DFT results

Within RPA@r2SCAN, Cd3Pt (#12) is found to have a ΔEf of -0.2 eV atom⁻¹. Within DFT (r2SCAN), InB4N3P2 (Cm) is found to have a computed band gap of 0.0 eV. Within vdW-DF3-opt2, CaScCu2Pb2 (P-3m1) (+1.5% biaxial strain in the (0001) plane, other dimensions held) (remark: doubtful) is found to have an elastic strain energy of 4.341 meV/atom. Within TM, TiAl2Si (I4/mmm) is found to have a mean atomic volume of 15 A^3/atom. Within DFT (PBEsol), chalcopyrite MgGeAs2 is found to have a mean atomic volume of 25 A^3/atom. Within DFT (r2SCAN), ZnV3 (#123) is found to have a mass density of 6.769 g/cm3, an avg. NN distance rNN of 2.567 Å, a lattice constant a of 3.042 Å, a length of lattice vector c of 5.786 Å and an average distance from the Zn site to its 14 nearest neighbors of 2.794 Å. Al5N4P (I-4m2) was studied in DFT (PBEsol), where its ΔEf equals -1.1 eV atom⁻¹. Within PET-OMat-S+D3(BJ) (machine-learned potential), Li3NbO4 (I4/mmm) (-0.75% biaxial strain in the (110) plane) is found to have a mean atomic volume of 9 A^3/atom. In experiments on unstrained Li3NbO4 (C2/m), the volume is 9.48 Å³/atom (300 K, diffraction). Al2Mg6N (#225) was studied in DFT (PBEsol), where its bulk elastic modulus equals 56 GPa. SnInCu (#129) was studied in BEEF-vdW, where its electronic DOS in a window of about ±0.2 eV centered on the Fermi energy equals 0.402 states/eV per atom. In2ScBa (#123) was studied in DFT (PBEsol), where its mean atomic volume equals 28 A^3/atom. Cd2MgS3 (#156) (-3% biaxial strain in the (0001) plane) was studied in DFT (r2SCAN), where its lattice constant a equals 3.995 Å, its length of lattice vector c equals 20.57 Å, its mass density equals 4.034 g/cm3, its avg. NN distance rNN equals 2.481 Å, its distance from sulfur to the closest atom in its first coordination shell equals 2.441 Å and its maximum distance from S to its first-shell neighbors equals 2.530 Å. Within DFT (PBEsol), CuGePSe (#160) is found to have an electronic DOS in a window of about ±0.2 eV centered on the Fermi energy of 0.179 states/eV per atom and a Fermi-surface average of vF of 4.162 10⁵ m/s. Within PBEsol+D3(BJ), Al4AsSb3 (#115) is found to have a CBM effective mass of 0.16 m_e. PdMoTi2 (#225) was studied in DFT-LDA, where its ΔEf equals -0.4 eV atom⁻¹. Within DFT (PBEsol), NbTl2NaSe4 (#121) is found to have a static dielectric constant ε0 of 21. Sc4PS4 (#87) was studied in DFT (PBEsol), where its intrinsic resistivity at 300 K equals 28 uOhm cm. Within DFT (PBEsol), Mg3CaH4As4 (#3) is found to have a mass density of 3.159 g/cm3, an avg. NN distance rNN of 1.888 Å, a lattice constant a of 6.764 Å, a b of 4.597 Å, a length of lattice vector c of 7.079 Å and an interaxial angle β in the conventional cell of 95.66 deg. Within DFT (PBEsol), NbNi4 (I4/m) is found to have an elastic constant C33 of 302.0 GPa, an elastic constant C44 of 118.8 GPa, a VRH Poisson's ratio of 0.342, a polycrystalline longitudinal sound velocity of 6.027 km s⁻¹, an isotropic aggregate VS of 2.954 km s⁻¹ and a Debye temperature from elastic constants of 435.9 K. Within DFT (r2SCAN), AsPO4 (#63) is found to have a direction-averaged hole mass mh (harmonic mean) of 0.731 m_e. MgSrBaB2S6 (#8) (+2% biaxial strain in the (100) plane) was studied in DFT (PBEsol), where its mean atomic volume equals 22 A^3/atom. CsRb2Bi (Fm-3m) was studied in DFT-LDA (remark: doubtful: the gap is so narrow that the bands may be crossed or inverted), where its computed Eg^dir equals 0.172 eV. Within mBJ, Sb2Ti4O11 (#12) is found to have a computed band gap of 2.6 eV. Ru4Cr3V (#229) was studied in PET-OMat-S (machine-learned potential), where its bulk elastic modulus equals 178 GPa. NbTaSrBa3Se9 (#156) was studied in DFT (r2SCAN), where its ΔEf equals -1.6 eV atom⁻¹. Within DFT (PBEsol), NiLa (#63) is found to have a mean atomic volume of 22 A^3/atom. Within SG4, ZrSrF6 (#225) (remark: doubtful) is found to have a direction-averaged hole mass mh (harmonic mean) of 6.213 m_e. Within DFT (r2SCAN), Mo2Nb (#69) is found to have a lattice constant a of 3.193 Å, a b of 4.550 Å, a length of lattice vector c of 13.50 Å, a mass density of 9.646 g/cm3 and an avg. NN distance rNN of 2.721 Å. Within DFT (PBEsol), rutile GeO2 (P42/mnm) is found to have a relative energy vs. the Pa-3 polymorph of -202.2 meV/atom. TlKSi (#187) was studied in r2SCAN+D4, where its ΔEf equals 0.1 eV atom⁻¹. IrScLiAs (#216) was studied in MACE-MPA-0 (machine-learned potential), where its lowest zone-center optical phonon frequency (negative if imaginary) equals 116.2 cm⁻¹. Within DFT (r2SCAN), PtRhNb6 (#200) is found to have a ΔEf of -0.4 eV atom⁻¹.